DFT results

- SnGeSiN$_{4}$ (Pm, #6): PET-OMAD-S (machine-learned potential) bulk modulus K 160 GPa
- MgSiN$_{2}$ (P3m1, #156): DFT-HSE06 computed band gap E$_{g}$ 2.75 eV; vs lab value: MgSiN2 (wurtzite-type superstructure, orthorhombic, Pna21): band gap 5.6 eV (powder, X-ray absorption and emission spectroscopy)
- SiGe (Cm), +3.6% biaxial strain in the (001) plane, other dimensions held: DFT (LDA) (remark: doubtful: the gap is so narrow that the bands may be crossed or inverted) computed minimum vertical band gap 0.283 eV
- ordered Sc$_{0.25}$Ga$_{0.25}$Al$_{0.5}$N (Pm, #6), uniaxial strain ∥ [010]: +2.25%: GW (G0W0@PBEsol) computed minimum vertical band gap 4.264 eV
- ordered Ge$_{0.2}$Si$_{0.8}$C (P3m1, #156): optB88-vdW (remark: doubtful: it includes the strain energy of another functional's geometry) E$_{form}$ -0.12 eV/atom
- Sr2TiZrO6 (P4/mmm): DFT-PBE density 5.077 g/cm^3, mean nearest-neighbour distance 2.154 Å, cell length a 4.075 Å, unit-cell edge length c 8.081 Å, average Zr-site bond length (6 nearest neighbors) 2.064 Å
- SnSe, 2D sheet: DFT-PBE computed minimum vertical band gap 2.462 eV
- ordered Hf$_{0.5}$Ti$_{0.5}$O$_{2}$ (P2$_{1}$, #4): DFT-PBEsol cell length a 4.945 Å, b 5.034 Å, unit-cell edge length c 5.113 Å, density 7.682 g/cm^3, mean nearest-neighbour distance 1.984 Å, cell angle beta (conventional cell) 99.51 deg; vs lab value: Hf0.5Ti0.5O2 (Pbcn): density 7.21 g/cm³